Simulation summary

formula, symmetry, case, functional, remark, cell volume per atom [Å³ per atom], experiment
MoNi3, Pmmn, +1.6% biaxial strain in the (001) plane, DFT-PBEsol, -, 11.7, unstrained MoNi3 (Pmmn): volume = 11.90 Å³/atom (diffraction)
MnFe3Al2, Cmmm, -, DFT-PBEsol, -, 11.2, -
BaPb5O6, C2/m, -, DFT (r2SCAN), -, 19.0, -
AgAuLu, "I4mm, no. 107", -, TM, -, 19.5, -
Au3Cu2, "P-3m1, no. 164", uniaxial [11-20] strain of +1.2%, MACE-MPA-0 (machine-learned potential), -, 17.0, -
Hf4Co2NiPd, Pmm2, -, PET-OMat-S (machine-learned potential), -, 16.7, -
K2Na2PoSe, P4/nmm, -, DFT (LDA), -, 30.4, -
LuRh2ScTe2, "P-4m2, no. 115", -, DFT (r2SCAN), -, 21.4, -
Si2TiZr, "Pmm2, no. 25", under 6 GPa pressure, PET-MAD-S 1.6 (machine-learned potential), -, 15.8, -
HgMg4Se2Te3, "R3m, no. 160", uniaxial [11-20] strain of +1.6%, DFT-PBEsol, -, 30.9, -
Pt4Rh3, "Immm, no. 71", under 8 GPa pressure, DFT-PBEsol, -, 14.0, -
InGaZnO4, R3m, +1.5% biaxial strain in the (11-20) plane, BLYP, -, 12.8, -
Pb4GeS5, I4, -, PET-MAD-S 1.6 (machine-learned potential), -, 25.8, -
Cd5Hg3S7Se, "P3m1, no. 156", -, Stillinger-Weber (force field), -, 25.3, -
As4HgIn4Te, "R3m, no. 160", -, MACE-MPA-0+D3(BJ) (machine-learned potential), -, 30.0, -
PtW8, "I4/mmm, no. 139", under 16 GPa pressure, EAM (force field), -, 15.2, -
Fe2Te, Cmcm, -, rVV10, -, 18.1, -
AgAuCs6Se2, "P-6m2, no. 187", -, DFT (r2SCAN), -, 57.0, -
NaAgTa2N4, C2, C2 order, DFT-PBEsol, doubtful: it relaxed to a cell whose proportions differ from the given one's by over 8%, 14.9, -
AsCaRh, "P2_13, no. 198", -, rMS-RPBEl, -, 22.0, -
A15 GeV3, -, -, r2SCAN+D3(BJ)-ATM, -, 13.1, volume = 13.69 Å³/atom (diffraction)
Cu4Ni2Sb7Sn, "Pm, no. 6", -, DFT-PBEsol, -, 19.8, -
AlGa7Se7Te, "P3m1, no. 156", uniaxial [1-100] strain of -0.5%, HSE06+D3, -, 25.8, -
C6I6, P21/c, -1.5% biaxial strain in the (001) plane, rVV10, -, 24.4, "unstrained C6I6 (P21/c): volume = 25.07 Å³/atom (100 K, diffraction)"
Zr3Sc3Rh4In6, Amm2, at 16 GPa, DFT (r2SCAN), -, 17.8, -
Mg2Nb2O7, "C2/m, no. 12", -, MACE-MPA-0 (machine-learned potential), -, 14.0, -
Ca3Sr3Zn2, "Pmma, no. 51", -, DFT-PBEsol, -, 35.5, -
AlCdNi2, "P4/mmm, no. 123", -, DFT (r2SCAN), -, 13.2, -
Au2LaLi2, "I4/mmm, no. 139", biaxially strained by +1.6% in the (001) plane, DFT (r2SCAN), -, 21.5, -
LiAl2B6, P6/mmm, -, SCAN, -, 8.3, -
GeNi6Si, "R-3m, no. 166", uniaxial [0001] strain of +1.5%, DFT-PBEsol, -, 10.8, -
BaMg5Au2, Immm, -, MACE-MPA-0 (machine-learned potential), -, 25.3, -